Calculated properties

We ran PBE+D3(BJ) on alpha-LiFeO2-type LiInO₂(001) (7.1-Å-thick slab) and found that its ionization energy is 5.29 eV.
We ran PBE+D3(BJ) on GaSe (space group P6̄m2, #187) and found that its calculated Eg is 0.78 eV. When it is measured, the band gap is 2.0 eV (300 K).
We ran r2SCAN on Zn₂In₂Se₃S (space group P4/mmm, #123) and found that its volume per atom is 21.2 Å³/atom.
When a neutral phosphorus antisite on the aluminum site (P_Al) in 2H-AlP (in the phosphorus-rich limit, using a cell of 48 atoms) is calculated with PBEsol, the defect formation enthalpy ΔHf is 1.65 eV.
We ran PBE on ZrWN₂O₂ (space group Pc, #7) and found that its shear modulus (VRH average) is 91.05 GPa and its E_Hill is 231.6 GPa.
When FeCo4 (space group C2/m) is calculated with PBEsol, the volume per atom is 10.6 Å³/atom.
We ran PBE+D3(BJ) on CdPTe3 (space group C2/m) and found that its mean P–neighbor distance (4 nearest neighbors) is 2.411 Å.
We ran PBE+D3(BJ) on a cadmium-for-gallium substitution (Cd_Ga) in beta-GaS ((0001)-oriented, in-plane biaxial strain of -2.25%, 1 of 16 sites doped) (remark: doubtful) and found that its lattice constant c is 15.47 Å.
When the (11-20) surface of Si2CGe (space group P3m1) (3.5 Å film) is calculated with PET-OMAD-S (machine-learned potential), the surface energy per unit area is 0.63 J/m2.
When the (001) surface of Ta2VC3 (space group Immm) (9.1 Å film) is calculated with PBE (remark: doubtful: it includes the strain energy of another functional's geometry), the surface energy per unit area is 3.36 J/m2.
We ran PBEsol on the (11-20) surface of Al2NP (space group P3m1) (7.0 Å film) and found that its ionization energy is 5.34 eV.
When ordered Rb₀.₄K₀.₆Cl(010) (space group C2/m, #12) (10.7-Å-thick slab) is calculated with PET-MAD-S 1.6 (machine-learned potential), the surface energy per unit area is 0.24 J/m2.
We ran PBEsol on AlFe(110) (space group Pm3̄m, #221) (10.1-Å-thick slab) and found that its mean density of states in a window of roughly ±0.2 eV centred on EF is 1.001 states/eV per atom, its spin polarization P close to the Fermi level is -55.04 % and its highest spin moment of any atom is 1.857 Bohr magnetons.
We ran vdW-DF2 on Cu₂Sb(100) (space group P4/nmm, #129) (7.9-Å-thick slab) and found that its work function is 4.69 eV.
When YSc7In4N12 (space group I4mm) is calculated with r2SCAN (remark: doubtful), the mh* (harmonic average over directions) is 0.409 m_e.
When AgBiPI(112̄0) (space group R3m, #160) (8.1-Å-thick slab) is calculated with HSE06, the electron affinity (EA) is 4.11 eV.